DFT results

According to PBEsol, rock-salt zirconium nitride (space group Fm3̄m, cubic) (+3.6% biaxial strain in the (001) plane, other dimensions held) has an average DOS within approximately ±0.2 eV of the Fermi level of 0.348 states/eV per atom, a mean Fermi speed of 9.695 10⁵ m/s, an unscreened plasma energy averaged over polarisation directions of 8.419 eV, an intraband plasma frequency ωp (E ∥ ab) of 8.290 eV, a Drude plasma energy ħω_p along the c axis of 8.673 eV and a ρ × λ (directional average) of 6.975 10⁻¹⁶ Ω m². In experiments on ZrN (Fm-3m), the plasma energy is 8.07 eV (at room temperature, by spectroscopic ellipsometry, on an epitaxial film), the plasma energy is 8.07 eV (film, 295 K, Drude-Lorentz fit to published optical spectra) and the plasma energy is 7.35 eV (film, 295 K, Drude-Lorentz fit to published optical spectra).
At the PBEsol level, TiRhIrAl (space group P4mm) (on the lattice of TiRhCoAl) shows an average DOS within approximately ±0.2 eV of the Fermi level of 0.785 states/eV per atom, a mean Fermi speed of 3.074 10⁵ m/s, an unscreened plasma energy averaged over polarisation directions of 4.374 eV, an intraband plasma frequency ωp (E ∥ ab) of 5.074 eV, a Drude plasma energy ħω_p along the c axis of 2.429 eV and a ρ × λ (directional average) of 10.19 10⁻¹⁶ Ω m².
At the r²SCAN level, ordered Hf₀.₂₅Ti₀.₇₅N (space group Cmmm, orthorhombic) shows an average DOS within approximately ±0.2 eV of the Fermi level of 0.424 states/eV per atom.
At the PBE level, titanium tungsten nitride (TiWN) (space group P3m1, trigonal) shows an average DOS within approximately ±0.2 eV of the Fermi level of 0.427 states/eV per atom and a mean Fermi speed of 5.232 10⁵ m/s.
At the PBE level, strontium zinc arsenide (SrZn₂As₂) (space group P3̄m1, trigonal) (on the lattice of SrZn2Sb2) (remark: doubtful) shows an average DOS within approximately ±0.2 eV of the Fermi level of 0.040 states/eV per atom.
According to PBE, MoP (molybdenum phosphide) (space group P6̄m2, hexagonal) (+4.5% biaxial strain in the (10-10) plane) has an average DOS within approximately ±0.2 eV of the Fermi level of 0.441 states/eV per atom, a mean Fermi speed of 5.649 10⁵ m/s, an unscreened plasma energy averaged over polarisation directions of 5.144 eV, a ρ × λ (directional average) of 11.59 10⁻¹⁶ Ω m², a strain energy per atom of 75.03 meV per atom and a mean in-plane stress (negative in compression) of 17.45 GPa.
At the PBEsol level, hafnium molybdenum nitride (HfMoN) (space group P3m1, trigonal) (on the lattice of HfMoC) shows an average DOS within approximately ±0.2 eV of the Fermi level of 0.342 states/eV per atom, a mean Fermi speed of 5.671 10⁵ m/s, an unscreened plasma energy averaged over polarisation directions of 4.637 eV, an intraband plasma frequency ωp (E ∥ ab) of 4.480 eV, a Drude plasma energy ħω_p along the c axis of 4.936 eV and a ρ × λ (directional average) of 13.95 10⁻¹⁶ Ω m².
According to r²SCAN, Ta2CSi (space group Pmm2) (on the lattice of W2CSi) has an average DOS within approximately ±0.2 eV of the Fermi level of 0.528 states/eV per atom, a mean Fermi speed of 3.823 10⁵ m/s, an unscreened plasma energy averaged over polarisation directions of 4.484 eV and a ρ × λ (directional average) of 10.98 10⁻¹⁶ Ω m².
At the MS2 level, ScPd2Ga (space group Fm-3m) shows an average DOS within approximately ±0.2 eV of the Fermi level of 0.469 states/eV per atom and a mean Fermi speed of 6.496 10⁵ m/s.
According to revPBE, ZnSe (space group Fm-3m) has an average DOS within approximately ±0.2 eV of the Fermi level of 0.261 states/eV per atom and a mean Fermi speed of 4.894 10⁵ m/s.
According to LDA, breithauptite (nickel antimonide) (space group P6₃/mmc, hexagonal) (-1.5% uniaxial strain along [0001]) has an average DOS within approximately ±0.2 eV of the Fermi level of 0.496 states/eV per atom, a mean Fermi speed of 6.233 10⁵ m/s, a strain energy per atom of 2.158 meV per atom and a stress along the uniaxial loading direction (positive for tension) of -2.531 GPa.
At the PBEsol level, hcp silver shows an average DOS within approximately ±0.2 eV of the Fermi level of 0.290 states/eV per atom, a mean Fermi speed of 12.89 10⁵ m/s, an arithmetic mean of the Voigt and Reuss shear moduli of 35.45 GPa, a VRH Young's modulus of 96.57 GPa, a C11 of 164.9 GPa and a C12 of 101.2 GPa. Measurements on Ag (Fm-3m) find a shear modulus of 27 GPa (approximate) and a Young's modulus of 75.8 GPa (298 K).
At the PBEsol level, LiRhAl2 (space group Fm-3m) shows an average DOS within approximately ±0.2 eV of the Fermi level of 0.366 states/eV per atom, a mean Fermi speed of 8.124 10⁵ m/s, an arithmetic mean of the Voigt and Reuss shear moduli of 64.54 GPa, a VRH Young's modulus of 165.9 GPa, a C11 of 170.5 GPa and a C12 of 107.8 GPa.
According to PBEsol, α-Ta2C (space group P-3m1) (at 9 GPa) has an average DOS within approximately ±0.2 eV of the Fermi level of 0.236 states/eV per atom, an arithmetic mean of the Voigt and Reuss shear moduli of 162.1 GPa, a VRH Young's modulus of 414.2 GPa, a C11 of 546.7 GPa, a C12 of 196.2 GPa and a C13 of 180.5 GPa.
According to PBE+SOC, A7 antimony (at 0.5 GPa) (remark: doubtful) has an average DOS within approximately ±0.2 eV of the Fermi level of 0.059 states/eV per atom.
According to LDA, rutile-type osmium dioxide (at 15 GPa) has an average DOS within approximately ±0.2 eV of the Fermi level of 0.422 states/eV per atom.
At the PBEsol level, BaSi (barium monosilicide) (space group Cmcm, orthorhombic) shows an average DOS within approximately ±0.2 eV of the Fermi level of 0.348 states/eV per atom, a mean Fermi speed of 3.315 10⁵ m/s, an unscreened plasma energy averaged over polarisation directions of 2.054 eV and a ρ × λ (directional average) of 48.43 10⁻¹⁶ Ω m².
According to LDA, Cr3Si-type Mo₃Al (on the lattice of Mo3Si) (remark: doubtful) has an average DOS within approximately ±0.2 eV of the Fermi level of 0.367 states/eV per atom.
According to PBEsol, lithium nickel silicide (LiNi₂Si) (space group Fm3̄m, cubic) has an average DOS within approximately ±0.2 eV of the Fermi level of 0.569 states/eV per atom, a mean Fermi speed of 5.241 10⁵ m/s, an arithmetic mean of the Voigt and Reuss shear moduli of 69.72 GPa, a VRH Young's modulus of 183.3 GPa, a C11 of 202.5 GPa and a C12 of 145.9 GPa.
At the rSCAN level, CsCl-type LiAg shows an average DOS within approximately ±0.2 eV of the Fermi level of 0.274 states/eV per atom.
According to r²SCAN, B1 scandium monosulfide (+0.8% uniaxial strain along [001]) has an average DOS within approximately ±0.2 eV of the Fermi level of 0.521 states/eV per atom, a mean Fermi speed of 7.388 10⁵ m/s, an unscreened plasma energy averaged over polarisation directions of 6.681 eV, an intraband plasma frequency ωp (E ∥ ab) of 6.712 eV, a Drude plasma energy ħω_p along the c axis of 6.620 eV and a ρ × λ (directional average) of 8.622 10⁻¹⁶ Ω m².
At the PBE level, MoVC2 (space group R3m) shows an average DOS within approximately ±0.2 eV of the Fermi level of 0.688 states/eV per atom and a mean Fermi speed of 3.368 10⁵ m/s.
At the r²SCAN level, YNi₂B₂C (yttrium nickel borocarbide) (space group I4/mmm, tetragonal) (-1% biaxial strain in the (001) plane) shows an average DOS within approximately ±0.2 eV of the Fermi level of 0.486 states/eV per atom, an unscreened plasma energy averaged over polarisation directions of 4.785 eV, an intraband plasma frequency ωp (E ∥ ab) of 4.868 eV, a Drude plasma energy ħω_p along the c axis of 4.615 eV, a ρ × λ (directional average) of 9.724 10⁻¹⁶ Ω m² and a ρ0λ within the basal plane of 9.668 10⁻¹⁶ Ω m². As measured, unstrained YNi2B2C (I4/mmm) has a plasma energy of 4.25 eV (by reflectance and electron energy loss) and a plasma energy of 4.25 eV (reflectance and EELS).
At the PBEsol level, ZnAl intermetallic (space group Fd3̄m, cubic) (remark: doubtful) shows an average DOS within approximately ±0.2 eV of the Fermi level of 0.351 states/eV per atom.
According to PBEsol, lutetium copper silicide (LuCu₂Si₂) (space group I4/mmm, tetragonal) has an average DOS within approximately ±0.2 eV of the Fermi level of 0.205 states/eV per atom, an arithmetic mean of the Voigt and Reuss shear moduli of 75.36 GPa, a VRH Young's modulus of 189.8 GPa, a C11 of 213.4 GPa, a C12 of 69.71 GPa and a C13 of 97.52 GPa.
At the r²SCAN level, Nb₂Zr₂CN (space group P4mm, tetragonal) (on the lattice of Nb2W2CN) shows an average DOS within approximately ±0.2 eV of the Fermi level of 0.676 states/eV per atom.
According to PBEsol, NiAs-type PtSn (at 6 GPa) has an average DOS within approximately ±0.2 eV of the Fermi level of 0.346 states/eV per atom, a mean Fermi speed of 10.03 10⁵ m/s, an arithmetic mean of the Voigt and Reuss shear moduli of 49.30 GPa, a VRH Young's modulus of 135.4 GPa, a C11 of 215.2 GPa and a C12 of 172.8 GPa.
At the LDA level, LaSe (space group Fm-3m) (on the lattice of LaSb) shows an average DOS within approximately ±0.2 eV of the Fermi level of 0.640 states/eV per atom, a mean Fermi speed of 6.986 10⁵ m/s, an arithmetic mean of the Voigt and Reuss shear moduli of 17.72 GPa, a VRH Young's modulus of 43.83 GPa, a C11 of 66.79 GPa and a C12 of 8.25 GPa.
According to r²SCAN, hexagonal titanium diboride has an average DOS within approximately ±0.2 eV of the Fermi level of 0.123 states/eV per atom.
At the r²SCAN level, RuAgPt2 (space group P3m1) shows an average DOS within approximately ±0.2 eV of the Fermi level of 1.104 states/eV per atom, a mean Fermi speed of 3.293 10⁵ m/s, an arithmetic mean of the Voigt and Reuss shear moduli of 66.34 GPa, a VRH Young's modulus of 180.8 GPa, a C11 of 374.5 GPa and a C12 of 172.9 GPa.
At the LDA level, NaTiS₂ (sodium titanium disulfide) (space group R3̄m, rhombohedral) shows an average DOS within approximately ±0.2 eV of the Fermi level of 0.599 states/eV per atom and a mean Fermi speed of 3.216 10⁵ m/s.
At the LDA level, face-centered cubic palladium (at 5 GPa) shows an average DOS within approximately ±0.2 eV of the Fermi level of 2.043 states/eV per atom and a mean Fermi speed of 3.082 10⁵ m/s.